First-principles data

compound & space group & system & theory & volume per atom [A^3/atom] & lab value \\
\hline
SnSi3 & R3m & - & LDA & 22.8 & - \\
rock-salt barium monoselenide & Fm-3m & - & r2SCAN+D3(BJ) & 36.3 & volume = 35.94 Å³/atom (diffraction) \\
CdZnTe2 & R3m & - & GGA-PBEsol & 31.0 & - \\
platinum (Pt) & Fm-3m & - & GGA-PBE & 15.6 & volume = 15.08 Å³/atom (diffraction) \\
CoNi2Cu2 & R3m & biaxially strained by +1% in the (0001) plane & EAM (force field) & 11.5 & - \\
Si3SnC2 & P321 & - & PET-OMat-S (machine-learned potential) & 14.8 & - \\
Y2Sc3N5 & C2/m & biaxially strained by +1% in the (100) plane & PET-MAD-S 1.6+D3(BJ) (machine-learned potential) & 12.7 & - \\
NiPt6Ga & P4/mmm & - & GGA-PBEsol & 14.3 & - \\
silicon(IV) oxide (SiO2) & C2221 & biaxially strained by -1% in the (001) plane & GGA-PBEsol & 13.3 & unstrained SiO2 (C2221): volume = 15.08 Å³/atom (diffraction) \\
HgCdSTe & R3m & - & RPBE & 32.7 & - \\
lithium selenogallate (LiGaSe2) & P-6m2 & - & PBE+D3(BJ) & 24.0 & LiGaSe2 (Pna21): volume = 22.98 Å³/atom (diffraction) \\
vacancy-ordered double perovskite cesium hexachlorotellurate(IV) & - & - & PET-OMat-S (machine-learned potential) & 35.5 & volume = 31.65 Å³/atom (diffraction) \\
NaNbO3 & R3c & - & GGA-PBE & 12.3 & volume = 11.93 Å³/atom (84 K, diffraction) \\
Cd4Te3Se & P-43m & biaxially strained by +3% in the (111) plane & r²SCAN & 34.8 & - \\
CsB2C6 & Amm2 & +1.6% uniaxial strain parallel to [010] & GGA-PBE & 15.8 & - \\
CsCl-type caesium bromide & Pm-3m & P = 1 GPa & PET-OMAD-S (machine-learned potential) & 36.0 & - \\